Simulation summary

* RuNbO4 (space group I41md), (110) surface, 4.8 Å film: HISS maximum spin magnetic moment on a single atom 0.740 Bohr magnetons
* tetragonal Zr2InGa2 (space group P4/mbm, tetragonal), Ge atom occupying a Ga lattice site (GeGa), substituted fraction x = 1/12: DFT-HSE06 N(E) within ~0.4 eV of E_F 0.392 states/eV per atom
* tetragonal Hf3TiIr2Al16 (space group I4mm, tetragonal): PBEsol+D3(BJ)-ATM computed energy gap 0.00 eV
* tetragonal SrAuZnSi2 (space group I-4m2, tetragonal), (100) slab, film 6.4 angstroms in thickness: DFT-PBEsol specific surface energy 1.06 J/m²
* monoclinic Bi4SnSiO10 (space group Cm, monoclinic): SevenNet-0+D3(BJ) (machine-learned potential) enthalpy of formation -1.70 eV atom⁻¹
* chalcopyrite silver aluminium sulfide, I atom occupying a S lattice site (IS), substituted fraction x = 1/16: DFT-r2SCAN unit-cell parameter a 5.796 Å, lattice parameter c 10.45 Å, ⟨d_NN⟩ (dopant site, 4-fold coordination) 3.084 Å, per-atom volume change ΔV/V_0 3.303 %
* orthorhombic Tl2PdClBr3 (space group Amm2, orthorhombic): HISS computed direct band gap 3.027 eV
* ScCoNiGe2 (space group I-4m2), (100) surface, 7.6 Å film: DFT-r2SCAN computed energy gap 0.00 eV
* monoclinic Mn2CoO6 (space group C2/m, monoclinic), ultrathin sheet, layer count 2: r²SCAN+D3(BJ) (remark: not the ground state) maximum spin magnetic moment on a single atom 2.688 Bohr magnetons
* NbPd6Sb (space group P4/mmm): HSEsol N(E) within ~0.4 eV of E_F 0.406 states/eV per atom
* AgCu (space group R-3m), (11-20) surface, 8.3 Å film: vdW-DF-cx (remark: doubtful) N(E) within ~0.2 eV of E_F 0.306 states/eV per atom
* hexagonal LiF2H (space group P6_3/mmc, hexagonal), neutral interstitial H (H_{i}), 32-atom supercell, referenced to the pure elements: PET-OMat-S+D3(BJ) (machine-learned potential) formation energy 2.95 eV
* cubic Mo6GaSi (space group Pm-3, cubic), In atom occupying a Si lattice site (InSi), substituted fraction x = 1/4: DFT-r2SCAN N(E) within ~0.4 eV of E_F 0.461 states/eV per atom
* orthorhombic copper germanate, Sb atom occupying a Ge lattice site (SbGe), 25% Sb doping: rVV10 (remark: not the ground state; doubtful: the moment doesn't fit the electron count, so bands are partly filled on this k-mesh) total magnetization of the cell 3.124 Bohr magnetons, maximum spin magnetic moment on a single atom 0.543 Bohr magnetons
* β-copper iodide (space group P-3m1, trigonal), ultrathin sheet, layer count 3: DFT (LDA) CBM depth below vacuum 3.42 eV; vs experiment: CuI (F-43m): electron affinity 3 eV
* B20 RuGe (space group P213), Cl substituting for Ge, 25% Cl: TPSS (remark: doubtful: a missing or small moment may come from starting with too little spin, or none) total magnetization of the cell 0.001 Bohr magnetons, maximum spin magnetic moment on a single atom 0.000 Bohr magnetons
* tetragonal Cu4MnSe4 (space group I-42m, tetragonal), (001) slab, film 5.6 angstroms in thickness: DFT-r2SCAN WF 4.62 eV
* rhombohedral LiGaMn2O6 (space group R3, rhombohedral): SevenNet-l3i5 (machine-learned potential) bulk modulus B 139 GPa
* cubic AuCu7 (space group Fm-3m, cubic), neutral Cu antisite on the Au site (CuAu), 32-atom supercell, Cu-rich conditions: DFT-r2SCAN formation energy 0.04 eV
* hexagonal ZrNiAuAl (space group P-6m2, hexagonal), neutral Au vacancy defect (VAu), supercell of 32 atoms: DFT-PBEsol N(E) within ~0.4 eV of E_F 0.555 states/eV per atom
* In3NSb2 (space group I-4m2), Cd substituting for In (next to 4 Sb), 1 in 15: DFT-r2SCAN energy of substitution 0.38 eV
* tetragonal MgRh2In (space group P4/mmm, tetragonal), neutral Mg vacancy defect (VMg), 32-atom supercell, referenced to the pure elements: LDA+SOC (remark: doubtful: it includes the strain energy of another functional's geometry) formation energy 3.92 eV
* Sr2In3Bi2 (space group C2/m): optB88-vdW N(E) within ~0.2 eV of E_F 0.476 states/eV per atom
* SrCa2As2P (space group Amm2): vdW-DF-cx (remark: doubtful: it includes the strain energy of another functional's geometry) energy relative to the composition-weighted average of Ca3As2P and Sr3As2P in their P-62m forms 11.97 meV atom⁻¹
* RbCuO (space group I4/mmm): DFT-HSE06 computed largest gap near E_F 2.748 eV, computed occupied-unoccupied gap 2.748 eV
* monoclinic AgCNS, Sb atom occupying a S lattice site (SbS), substituted fraction x = 1/8: rev-vdW-DF2 computed largest gap near E_F 1.763 eV, computed occupied-unoccupied gap 0.051 eV; vs experiment: AgCNS (C2/c): band gap 3.4 eV (powder, nanostructure, diffuse reflectance)
* monoclinic Fe3Co2Ni7 (space group C2, monoclinic): SevenNet-0 (machine-learned potential) enthalpy of formation -0.03 eV atom⁻¹
* tetragonal Y3ScAl4 (space group P4/mmm, tetragonal), (110) slab, film 12.4 angstroms in thickness: DFT-HSE06 WF 3.55 eV
* monoclinic Sr3Pd8Au (space group C2/m, monoclinic), neutral interstitial Au (Au_{i}), supercell of 36 atoms: DFT-r2SCAN (remark: doubtful: a label or description may not fit the structure that was computed) N(E) within ~0.4 eV of E_F 0.542 states/eV per atom
* Sn2ZnO3 (space group Pmn21), sheet, 1 layer: DFT (LDA) conduction-band effective mass 0.72 m0
* tetragonal Mg3Zr (space group P4/mmm, tetragonal), neutral H interstitial defect (H_{i}), supercell of 32 atoms: HISS N(E) within ~0.4 eV of E_F 0.414 states/eV per atom
* monoclinic Na2BiInSe4 (space group P2/m, monoclinic): r²SCAN+D3(BJ) computed largest gap near E_F 1.034 eV, computed occupied-unoccupied gap 1.034 eV